{"formula": "YTaBi2O8", "sg": "Cmm2, no. 35", "xc": "DFT-PBEsol", "remark": "doubtful: the cells may differ in a second way, such as a distortion that only some of them made, so their differences needn't come from the stated change", "relative energy E_rel (reference: Cmmm ordering) [meV atom⁻¹]": -11.77}
{"formula": "MnRh2In", "sg": "P4/mmm, no. 123", "xc": "SevenNet-0 (machine-learned potential)", "atomic volume [Å^3/atom]": 15.6}
{"formula": "SrFe2Se4", "sg": "I4/m, no. 87", "case": "+2.4% biaxial strain in (001), no Poisson relaxation", "xc": "DFT-PBEsol", "D(E) averaged from about 0.2 eV below to about 0.2 eV above E_F [states/eV per atom]": 0.707, "spin polarization near the Fermi level [%]": -30.26, "largest local spin magnetic moment μ_spin [μ_B]": 0.574, "energy difference ΔE with respect to the unstrained lattice [meV atom⁻¹]": 6.223, "average in-plane stress (tensile positive) [GPa]": 1.961}
{"formula": "Mn2IrRu2PtAl2", "sg": "P-4m2", "xc": "DFT-r2SCAN", "heat of formation [eV atom⁻¹]": -0.67}
{"formula": "CaMg2Co", "sg": "Cmcm, no. 63", "xc": "SevenNet-l3i5 (machine-learned potential)", "remark": "without LO-TO splitting", "ω_max(Γ) [cm⁻¹]": 251}
{"formula": "C2H18CdN2O12S2", "sg": "P-1", "case": "-0.8% biaxial strain in the (001) plane", "xc": "DD-RSH-CAM", "computed bandgap energy [eV]": 9.96}
{"formula": "Mn3WO6", "sg": "R-3, no. 148", "case": "uniaxial strain ∥ [11-20]: -0.5%", "xc": "rSCAN", "remark": "not the ground state", "atomic volume [Å^3/atom]": 11.7, "measured": "unstrained Mn3WO6 (R-3): volume 11.96 Å³/atom (diffraction)"}
{"formula": "C3H12AlN", "sg": "R3m, no. 160", "case": "at a pressure of 3 GPa", "xc": "HSE06+D3", "lattice parameter a [angstrom]": 8.662, "c-axis lattice parameter [angstrom]": 6.131, "mass per unit volume [g/cm3]": 1.114, "avg. NN distance r_NN [angstrom]": 1.228}
{"formula": "Fe2CoPdNi4", "sg": "P4/mmm, no. 123", "case": "keeping the Fe2PtPdNi4 lattice", "xc": "HSE03", "D(E) averaged from about 0.2 eV below to about 0.2 eV above E_F [states/eV per atom]": 0.314, "spin polarization near the Fermi level [%]": -47.28, "largest local spin magnetic moment μ_spin [μ_B]": 3.597}
{"formula": "Mg3TeSe2", "sg": "Immm", "case": "-1% biaxial strain in the (010) plane", "xc": "WC", "CBM effective mass [mₑ]": 0.26}
{"formula": "OsP4", "sg": "C222_1, no. 20", "xc": "DFT-PBEsol", "atomic volume [Å^3/atom]": 15.4}
{"formula": "H4Hg2N2BrCl", "sg": "Pmm2, no. 25", "xc": "HSE06+D3(BJ)", "computed bandgap energy [eV]": 3.55}